First-principles data

Task: estimate the optPBE-vdW result for Ca2IrPdZn (Cm).
Answer: volume 21.2 A^3/atom

Q: What does PET-OMAD-S (machine-learned potential) give for rhombohedral ordered Cd$_{0.2}$Zn$_{0.8}$O (R3m, #160)?
A: The elastic constant C$_{44}$ is 26.37 GPa, the polycrystalline Poisson's ratio ν (Hill average) is 0.386, the isotropic aggregate V$_{P}$ is 5.396 km s⁻¹, the S-wave velocity of the polycrystalline material is 2.323 km s⁻¹ and the θ$_{D}$ from elastic constants is 336.2 K.

Task: estimate the WC result for CsGeSb (P3m1) (remark: without LO-TO splitting).
Answer: highest phonon wavenumber at q = 0 (without LO–TO splitting) 202 1/cm

Q: What does HSE06 give for tetragonal KAuTe$_{2}$ (P4/mbm, #127)?
A: The electron band mass is 0.55 m0.

Task: estimate the r2SCAN result for monoclinic K$_{2}$Li$_{2}$PtO$_{4}$ (C2/m, #12).
Answer: wavenumber of the lowest-lying optical phonon at the Brillouin zone centre (negative if imaginary) 90.96 1/cm

Q: What does PET-OMat-S (machine-learned potential) give for tetragonal silicon disulfide (-1.6% equibiaxial strain in (001)) (remark: without LO-TO splitting)?
A: The highest phonon wavenumber at q = 0 (without LO–TO splitting) is 528 1/cm.
Experiment gives unstrained SiS2 (bulk chain structure of edge-sharing tetrahedra, Ibam) a highest zone-centre phonon of 630 cm⁻¹ (Raman).

Q: What does MACE-MPA-0 (machine-learned potential) give for orthorhombic CaZr$_{2}$SeO$_{8}$ (Cmmm, #65) (with the lattice vectors of CaZr$_{2}$TeO$_{8}$)?
A: The wavenumber of the lowest-lying optical phonon at the Brillouin zone centre (negative if imaginary) is 79.84 1/cm.

Q: What does vdW-DF-cx give for cubic Ba$_{2}$AuCu (Fm$\bar{3}$m, #225)?
A: The density of states within about 0.2 eV of the Fermi energy is 0.887 states/eV per atom, the G$_{VRH}$ is 19.84 GPa, the isotropic Young's modulus in the Voigt–Reuss–Hill (VRH) scheme is 51.21 GPa, the elastic constant C$_{11}$ is 64.54 GPa, the elastic constant C$_{12}$ is 28.83 GPa and the elastic constant C$_{44}$ is 21.29 GPa.

Q: What does SCAN give for rhombohedral ordered SnS$_{1.75}$Se$_{0.25}$ (R3m, #160) (at p = 1.5 GPa)?
A: The calculated minimum direct band gap is 1.198 eV.

Task: estimate the SCAN+rVV10 result for Hg3AsClI2 (Pm).
Answer: volume 32.1 A^3/atom

Q: What does DD-RSH-CAM give for triclinic AlAsS$_{3}$Se (P1, #1)?
A: The calculated bandgap is 2.96 eV.

Q: What does HSE03 give for rhombohedral Nb$_{2}$Fe$_{3}$Co (R$\bar{3}$m, #166)?
A: The calculated bandgap is 0.00 eV.

Task: estimate the LDA result for cubic Hf$_{3}$MoC$_{4}$ (Pm$\bar{3}$m, #221).
Answer: density of states within about 0.2 eV of the Fermi energy 0.339 states/eV per atom

Q: What does PBEsol give for Na2Fe2OS2 (I4/mmm)?
A: The total magnetic moment per atom is 0.95 μ_B/atom.

Q: What does r2SCAN give for orthorhombic BaCdSnO$_{4}$ (Pmc2$_{1}$, #26)?
A: The ρ$_{calc}$ is 6.665 g/cm^3, the mean NN distance is 2.194 angstrom, the a-axis lattice constant is 3.329 angstrom, the length of lattice vector b is 6.576 angstrom, the c is 9.841 angstrom and the average distance between Ba and its 7 nearest neighbours is 2.710 angstrom.

Q: What does rVV10 give for monoclinic TaPt$_{2}$S$_{3}$Te$_{2}$Se (Cm, #8)?
A: The volume is 22.8 A^3/atom.

Q: What does r2SCAN give for MoPt2 (Immm) (+1.6% biaxial strain in the (100) plane)?
A: The a-axis lattice constant is 2.730 angstrom, the length of lattice vector b is 4.018 angstrom, the c is 8.438 angstrom, the ρ$_{calc}$ is 17.44 g/cm^3, the mean NN distance is 2.730 angstrom and the shortest Mo–neighbor distance in the first coordination shell is 2.730 angstrom.
In experiments on MoPt2 (Immm), a = 2.765, b = 3.938, c = 8.296 Å (diffraction, on the paper's own axes).

Q: What does HSE06+D3(BJ) give for rhombohedral ordered TlGaSe$_{1.5}$Te$_{0.5}$ (R3m, #160)?
A: The volume is 27.6 A^3/atom.

Q: What does PBEsol give for tetragonal YInN$_{2}$ (I4$_{1}$/amd, #141) (remark: without LO-TO splitting)?
A: The highest phonon wavenumber at q = 0 (without LO–TO splitting) is 494 1/cm.

Q: What does PBEsol give for La2Lu3ZrGa4 (C222)?
A: The volume is 24.5 A^3/atom.

Q: What does r2SCAN give for orthorhombic ordered Ba$_{0.5}$Sr$_{0.5}$NiRuGe$_{2}$ (C222, #21)?
A: The wavenumber of the lowest-lying optical phonon at the Brillouin zone centre (negative if imaginary) is 92.52 1/cm.

Task: estimate the HSE06 result for tetragonal Ca$_{2}$OTe (I$\bar{4}$2d, #122).
Answer: volume 24.6 A^3/atom

Task: estimate the PBEsol result for tetragonal MgY$_{2}$Ag (P4/mmm, #123) (remark: without LO-TO splitting).
Answer: highest phonon wavenumber at q = 0 (without LO–TO splitting) 230 1/cm

Task: estimate the PBEsol result for ZnHgTe2 (P3m1) (-1.5% biaxial strain in the (11-20) plane).
Answer: volume 30.7 A^3/atom